Relaxed structures from a DFT study of Sb on Ga's site in GaAs (F-43m)

They can include metastable forms and reference structures, such as a clean host or a free molecule. Learned potentials proposed many of the starting structures, and made any amorphous part.

A periodic cell (As27Ga26Sb, charge -1, atomic moments summing to 0.5 μB), relaxed in r2SCAN with forces of up to 0.12 eV/Å left:
54
Lattice="-8.502 0 8.502 0 8.502 8.502 -8.502 8.502 0" pbc="T T T"
Ga -5.697 2.935 2.817
Ga -2.891 0.184 2.915
Ga -8.525 5.649 2.904
As -4.237 4.313 4.245
As -7.089 7.111 4.244
As -9.89 10.019 4.278
Ga -5.545 0.046 5.582
Ga -8.48 2.766 5.738
Ga -2.803 2.933 5.698
Ga -5.685 5.689 5.674
Ga -8.504 8.53 5.662
As -7.076 4.243 7.095
As -9.912 7.097 7.07
As -4.257 7.103 7.086
As -12.726 9.977 7.069
As -7.076 9.953 7.078
As -9.867 12.86 7.088
Ga -14.109 5.702 8.417
Ga -11.3 2.847 8.495
Ga -8.487 5.686 8.493
Ga -2.888 5.661 8.511
Ga -11.321 8.541 8.478
Ga -5.665 8.529 8.505
Ga -14.226 11.271 8.524
Ga -8.493 11.385 8.489
Sb -8.759 16.309 8.579
As -15.696 9.842 9.833
As -9.903 4.276 9.92
As -12.747 7.124 9.894
As -7.061 7.096 9.923
As -9.899 9.951 9.907
As -4.281 10.003 9.914
As -12.798 12.676 9.879
As -7.091 12.857 9.874
As -10.481 15.226 10.479
Ga -8.45 2.838 11.288
Ga -11.316 5.726 11.318
Ga -14.213 8.542 11.286
Ga -8.473 8.542 11.328
Ga -11.343 11.34 11.339
Ga -14.116 14.166 11.312
As -12.751 9.89 12.737
As -7.046 9.958 12.742
As -15.552 12.745 12.708
As -12.702 15.605 12.725
As -9.889 7.12 12.75
As -9.879 12.651 12.819
Ga -8.407 5.705 14.113
Ga -14.145 11.34 14.141
Ga -11.305 14.157 14.136
Ga -11.32 8.521 14.186
As -15.369 15.596 15.375
As -12.709 12.732 15.564
As -9.888 9.856 15.664
